Calculated properties

Compound & Space group & Case & Theory & Remark & Theoretical direct band gap [eV] & experiment \\
\hline
ZrHfI$_{8}$ & P2 & - & DFT (LDA) & - & 1.777 & - \\
anti-CdCl2-type Cs2O & R-3m & -1.2% biaxial strain in the (0001) plane & HSE06@PBE & - & 2.903 & unstrained Cs2O (R-3m): smallest direct gap 2.2 eV (powder, 4.2 K, optical absorption) \\
LiOH (lithium hydroxide) & P4/nmm & +1% (001) biaxial strain & r²SCAN+D3(BJ) & - & 5.022 & - \\
MgSiAs$_{2}$O$_{8}$ & Amm2 & - & DFT (r2SCAN) & - & 2.995 & - \\
SnPBr & P3m1 & at 0.5 GPa & HSE06@PBE & - & 1.760 & - \\
Cd$_{5}$Se$_{2}$Te$_{3}$ & R3m & - & PBE0 & - & 1.553 & - \\
w-boron nitride & P6$_{3}$mc & ε_[11$\bar{2}$0] = +3%, uniaxial & r²SCAN+D4 & - & 8.547 & BN (hexagonal (layered), P63/mmc): smallest direct gap 6.42 eV (film, 300 K, photocurrent excitation spectroscopy) \\
GaAlN$_{2}$ & P3m1 & - & GW (G0W0 from PBE) & - & 4.040 & - \\
FeMgCaH$_{6}$ & F$\bar{4}$3m & - & hybrid DFT (HSE06) & - & 4.072 & - \\
Zr$_{2}$Au$_{2}$Cs$_{2}$PN$_{3}$ & Fmm2 & - & DFT-PBEsol & - & 0.706 & - \\
BiSb3Te6 & R3m & -1.2% uniaxial strain along [1-100] & PBE+D3 & doubtful: the gap is so narrow that the bands may be crossed or inverted & 0.034 & unstrained BiSb3Te6 (alloy, R-3m): band gap 0.17 eV (FTIR absorption edge) \\
Ga$_{3}$ScO$_{6}$ & Cm & - & DFT-PBE & - & 2.565 & - \\
Sn$_{2}$LaKO$_{6}$ & P4/mmm & +0.5% (110) biaxial strain & DFT (LDA) & - & 2.199 & - \\
ZrHfSiGeO$_{8}$ & I$\bar{4}$m2 & ε_[110] = -1.5%, uniaxial & DFT-PBE & - & 4.719 & - \\
LaAgOS (lanthanum silver oxysulfide) & P4/nmm & - & hybrid DFT (HSE06) & - & 2.388 & - \\
CaCdBr4 & P2/m & +1.5% uniaxial strain along [001] & HSE06@PBE & - & 4.101 & - \\
Ta2O5 & Cmcm & - & hybrid DFT (HSE06) & - & 4.669 & Ta2O5 (Amm2): band gap 4.0 eV (powder, diffuse reflectance) \\
HfSSe & P3m1 & +1.5% biaxial strain in the (0001) plane & hybrid DFT (HSE06) & - & 2.369 & - \\
Li6NBr3 & I4/m & started as I4/m & GW (G0W0 from PBE) & - & 3.845 & - \\
GeBi$_{4}$Te$_{7}$ & P$\bar{3}$m1 & - & HSE06@PBE & - & 0.657 & band gap 0.22 eV (0 K, intrinsic conductivity against temperature) \\
BiSbO$_{4}$ (bismuth antimonate) & I4$_{1}$/a & 5 GPa & DFT-PBE & - & 2.288 & - \\
Al$_{3}$GaN$_{4}$ & Cm & +1% (001) biaxial strain & HSE06@PBE & - & 4.708 & Al0.75Ga0.25N (alloy, wurtzite, P63mc): band gap 5.25 eV (film, 300 K, deep-UV photoluminescence) \\
HfSiO$_{4}$ (hafnium silicate) & P2$_{1}$/c & with the lattice vectors of GeSiO$_{4}$ & PBE0@PBE & - & 6.430 & - \\
BaZrS$_{3}$ (barium zirconium sulfide) & P6$_{3}$/mmc & - & HSEsol & - & 0.634 & BaZrS3 (Pnma): band gap 1.94 eV (powder) \\
NaInO$_{2}$ (sodium indate) & R$\bar{3}$m & - & PBE+U & - & 2.170 & band gap 3.9 eV (powder) \\
Zn$_{2}$Ge$_{3}$Sn$_{3}$O$_{8}$ & P4mm & - & r²SCAN+rVV10 & - & 1.196 & - \\
HfSi3O8 & C2 & on the lattice of GeSi3O8 & HSE06@PBE & - & 7.128 & - \\
Ga$_{4}$Se$_{3}$S & P3m1 & -1.2% (0001) biaxial strain & PBE0@PBE & - & 2.691 & - \\
WSSe & - & 2D slab, biaxially strained in plane by -2% & HSE03 & - & 2.439 & - \\
ZnCdMg$_{2}$Se$_{4}$ & P3m1 & - & PBE0@PBE & - & 2.934 & - \\
Hg$_{3}$K$_{2}$Ge$_{2}$S$_{8}$ & C2 & under +3.38% shear between [001] and [010] & PBE0@PBE & - & 3.719 & - \\
YAlO$_{3}$ & P3m1 & +2% (0001) biaxial strain & GW (G0W0 from PBE) & - & 4.400 & - \\